Calculated properties

HfC (Fm-3m), on the lattice of NbC
functional: LDA
remark: doubtful
bulk modulus K: 406 GPa
measured: unstrained HfC (Fm-3m): bulk modulus = 242 GPa (room-temperature experiment of Brown et al. 1966)

orthorhombic AlAsGaSb (No. 25)
functional: PBEsol
bulk modulus K: 59 GPa

double perovskite Ba2ScNbO6 (Fm-3m)
functional: PBEsol
bulk modulus K: 160 GPa

orthorhombic Au₄BiIn₇ (No. 38)
functional: PET-OMat-S (machine-learned potential)
bulk modulus K: 47 GPa

Ti4WC2N3 (R3m)
functional: PET-MAD-S 1.6 (machine-learned potential)
bulk modulus K: 260 GPa

trigonal BGaP₂ (No. 156)
functional: LDA
bulk modulus K: 116 GPa

Zn2PI (R3m)
functional: PBEsol
bulk modulus K: 32 GPa

cubic rubidium hexachloroplumbate (No. 225)
functional: BLYP
bulk modulus K: 8 GPa

In2GaSb2As (Imm2)
functional: r2SCAN
bulk modulus K: 50 GPa

monoclinic CO₄Si (No. 3)
functional: SevenNet-0 (machine-learned potential)
bulk modulus K: 90 GPa

WGeSi (I4mm)
functional: PBE
bulk modulus K: 194 GPa

monoclinic InN₄Sc₂Y (No. 10)
functional: PBEsol
bulk modulus K: 190 GPa